{"formula": "ordered Cs0.5Li0.5BeI2Cl", "sg": "P1", "xc": "r2SCAN+rVV10", "formation energy from the elements [eV/atom]": -1.32}
{"formula": "fluorite-type stannic oxide", "xc": "DFT (r2SCAN)", "formation energy from the elements [eV/atom]": -1.59, "observed": "SnO2 (P42/mnm): formation enthalpy = -577.6 kJ/mol (298 K)"}
{"formula": "Al2Pd", "sg": "Fm-3m", "xc": "DFT (LDA)", "formation energy from the elements [eV/atom]": -0.66}
{"formula": "PbCuGe2O6", "sg": "Pbca", "xc": "r2SCAN+U", "formation energy from the elements [eV/atom]": -1.56}
{"formula": "Chevrel-phase Mo3MgSe4", "sg": "P-1", "xc": "DFT (r2SCAN)", "formation energy from the elements [eV/atom]": -0.79}
{"formula": "antimony tritelluride", "sg": "Pnma", "case": "no spin", "xc": "r2SCAN+rVV10", "formation energy from the elements [eV/atom]": -0.10, "observed": "Sb2Te3 (rhombohedral, R-3m): formation enthalpy = -56.5 kJ/mol, or -0.117 eV/atom (298 K)"}
{"formula": "AgZn3", "sg": "P-6m2", "xc": "DFT (r2SCAN)", "formation energy from the elements [eV/atom]": -0.02, "observed": "AgZn3 (P63/mmc): formation enthalpy = -21.8 kJ/mol (298 K)"}
{"formula": "Co4Fe3Mn2", "sg": "I4/mmm", "xc": "DFT (r2SCAN)", "formation energy from the elements [eV/atom]": -0.21}
{"formula": "HfRb2O3", "sg": "P2_1/m", "xc": "r2SCAN0", "formation energy from the elements [eV/atom]": -2.57}
{"formula": "Cu12Si3S8", "sg": "Fm-3m", "xc": "hybrid DFT (HSE06)", "formation energy from the elements [eV/atom]": -0.18}
{"formula": "BeCr2S4", "sg": "Fd-3m", "xc": "DFT (r2SCAN)", "formation energy from the elements [eV/atom]": -1.10}
{"formula": "Fe4B6O13", "sg": "I-42m", "xc": "r2SCAN+U", "formation energy from the elements [eV/atom]": -2.29}
{"formula": "AlTcReB2", "sg": "Cmcm", "xc": "DFT (r2SCAN)", "formation energy from the elements [eV/atom]": -0.39}
{"formula": "ordered Ge0.1Si0.9C", "sg": "P3m1", "xc": "hybrid DFT (HSE06)", "formation energy from the elements [eV/atom]": -0.20}
{"formula": "diindium triselenide", "sg": "Cm", "xc": "optB86b-vdW", "formation energy from the elements [eV/atom]": -0.49, "observed": "In2Se3 (R3m): formation enthalpy = -275.8 kJ/mol (recommended value from an assessment of experiments)"}
{"formula": "bismuth tantalate", "sg": "C2/c", "xc": "r2SCAN+rVV10", "formation energy from the elements [eV/atom]": -2.47}
{"formula": "magnesium germanium nitride", "sg": "Pca2_1", "xc": "r2SCAN+rVV10", "formation energy from the elements [eV/atom]": -0.78}
{"formula": "ordered Ba2.5Ca0.5GaN3", "sg": "P1", "xc": "DFT (r2SCAN)", "formation energy from the elements [eV/atom]": -0.70}
{"formula": "2H-BaNiO3", "sg": "P63/mmc", "xc": "DFT (r2SCAN)", "formation energy from the elements [eV/atom]": -1.96}
{"formula": "Na2MgSiS4", "sg": "I-42m", "xc": "r2SCAN+rVV10", "formation energy from the elements [eV/atom]": -1.28}
{"formula": "Cd2NiO4", "sg": "P4122", "xc": "r2SCAN+U", "formation energy from the elements [eV/atom]": -1.06}
{"formula": "GaZn2Cu3", "sg": "P-3m1", "xc": "DFT (r2SCAN)", "formation energy from the elements [eV/atom]": -0.10}
{"formula": "Hg2In4O2SeS4Cl2", "sg": "P1", "xc": "r2SCAN+rVV10", "formation energy from the elements [eV/atom]": -0.97}
{"formula": "zinc-blende MgSe", "sg": "F-43m", "xc": "DFT (r2SCAN)", "formation energy from the elements [eV/atom]": -1.47, "observed": "MgSe (NaCl type (B1), Fm-3m): formation enthalpy = -272 kJ/mol, or -1.41 eV/atom (298 K)"}
{"formula": "Ga2InOs", "sg": "P-42_1m", "xc": "r2SCAN+rVV10", "formation energy from the elements [eV/atom]": -0.20}
{"formula": "SnSeS", "sg": "R3m", "xc": "HSE06+D3", "formation energy from the elements [eV/atom]": -0.46}
{"formula": "Al16Zn8O31", "sg": "R3m", "xc": "DFT (r2SCAN)", "formation energy from the elements [eV/atom]": -2.84}
{"formula": "V5ZrAg2Te8", "sg": "P-1", "xc": "DFT (r2SCAN)", "formation energy from the elements [eV/atom]": -0.57}
{"formula": "CdGa20P20S", "sg": "P3", "xc": "r2SCANh", "formation energy from the elements [eV/atom]": -0.54}
{"formula": "AuHfMgB3", "sg": "P-3m1", "xc": "DFT (r2SCAN)", "formation energy from the elements [eV/atom]": -0.64}
{"formula": "ZrZnLi2Sb8O16", "sg": "C222", "xc": "r2SCAN+rVV10", "formation energy from the elements [eV/atom]": -1.80}
{"formula": "Al4Ga4Fe17V7", "sg": "I4mm", "xc": "DFT (r2SCAN)", "formation energy from the elements [eV/atom]": -0.15}